Simulation summary

Within DFT-PBE, HfSi2N4 [Cc] (-1.2% uniaxial strain along [100]) is found to have a lattice parameter along the a axis of 6.195 Å, a b-axis length of 9.714 Å, a unit-cell edge length c of 5.728 Å, a volumetric mass density of 6.360 g/cm3, a mean nearest-neighbor separation of 1.766 Å and a shortest Si–neighbor distance in the first coordination shell of 1.672 Å.
Within PBE0@PBE, an ultrathin sheet of I₂Pb (under an in-plane biaxial strain of +2%) is found to have a CBM depth below vacuum of 3.39 eV.
ordered NaI₀.₇₅Cl₀.₂₅ [Pm3̄m, cubic] was studied in PET-MAD-S 1.6+D3(BJ) (machine-learned potential), where its G_Hill equals 13.29 GPa, its modulus of elasticity (Hill average) equals 32.90 GPa, its elastic constant C11 equals 45.56 GPa, its elastic constant C12 equals 8.58 GPa, its elastic constant C44 equals 10.63 GPa and its Voigt-Reuss-Hill Poisson ratio ν_VRH equals 0.238.
Within DFT-PBE, CaSb₂Si₂Zr [Imm2, orthorhombic] is found to have a DOS within ~0.2 eV of EF of 0.585 states/eV per atom.
Within DFT-PBEsol, ZrTaSiGe [Pmm2] is found to have a volumetric mass density of 9.134 g/cm3, a mean nearest-neighbor separation of 2.650 Å, a lattice parameter along the a axis of 3.712 Å, a b-axis length of 7.644 Å, a unit-cell edge length c of 4.778 Å and an average of the 12 shortest interatomic distances from the Ta site of 2.892 Å.
Within LAK, WMoS3Se [P3m1] (-1.2% biaxial strain in the (0001) plane) is found to have an electron band mass of 0.54 mₑ.
AuCrSe₂ [P3̄m1, trigonal] was studied in DFT-PBE, where its mean atomic volume equals 20.0 Å³ per atom.
Within DFT (LDA), Cr2MoO9 [Cmmm] is found to have a DOS within ~0.4 eV of EF of 0.346 states/eV per atom and a largest single-site spin moment (m_max) of 0.000 μB.
Within PBE+D3(BJ), AlGa₂InTe₄ [P3m1, trigonal] is found to have a volumetric mass density of 5.265 g/cm3, a mean nearest-neighbor separation of 2.635 Å, a lattice parameter along the a axis of 4.122 Å, a unit-cell edge length c of 33.94 Å and an average of the 3 shortest interatomic distances from the Te site of 2.723 Å.
Within DFT-PBEsol, ordered NiGe₀.₅Si₀.₅ [Pmc2₁, orthorhombic] (ε_biax = -1.5% in the (001) plane) is found to have a DOS within ~0.2 eV of EF of 0.263 states/eV per atom.
Within MACE-MPA-0 (machine-learned potential), cubic AlLaO₃ [Pm3̄m, cubic] (ε_biax = -2.4% in the (111) plane) is found to have a mean atomic volume of 10.7 Å³ per atom. In experiments on unstrained AlLaO3 (Pm-3m), the volume is 11.11 Å³/atom (diffraction).
CdHgS2 [R3m] (-0.5% uniaxial strain along [11-20]) was studied in HSE06@PBE, where its calculated band gap equals 0.97 eV.
BBe₂CsF₂O₃ [R32, rhombohedral] was studied in DFT-PBEsol, where its frequency of the lowest Γ-point optical mode (negative values denote imaginary frequencies) equals 68.15 cm-1, its ε∞ (isotropic average) equals 2.341, its polarization-averaged long-wavelength refractive index equals 1.530 and its extraordinary minus ordinary refractive index equals -0.066. Measurements on it find a size of the birefringence of 0.0614 (single crystal, at 546 nm).
Within DFT-r2SCAN, SrCeO3 [P3m1] is found to have a mean atomic volume of 15.3 Å³ per atom.
ordered TlCl₀.₅Br₀.₅ [Fd3̄m, cubic] was studied in PET-OMAD-S (machine-learned potential), where its G_Hill equals 7.03 GPa, its modulus of elasticity (Hill average) equals 19.04 GPa, its ω_max(Γ) of the simulation cell equals 124.5 cm-1 and its energy relative to the R3̄m ordering equals -0.017 meV/atom.
Within DFT-PBEsol, Ca₃O₄Zn [Pm3̄m, cubic] is found to have a Voigt-Reuss-Hill Poisson ratio ν_VRH of 0.237, a longitudinal sound speed in the polycrystalline material of 7.529 km/s, a transverse elastic wave velocity in the polycrystal of 4.419 km/s and an elastic Debye temperature θD of 624.9 K.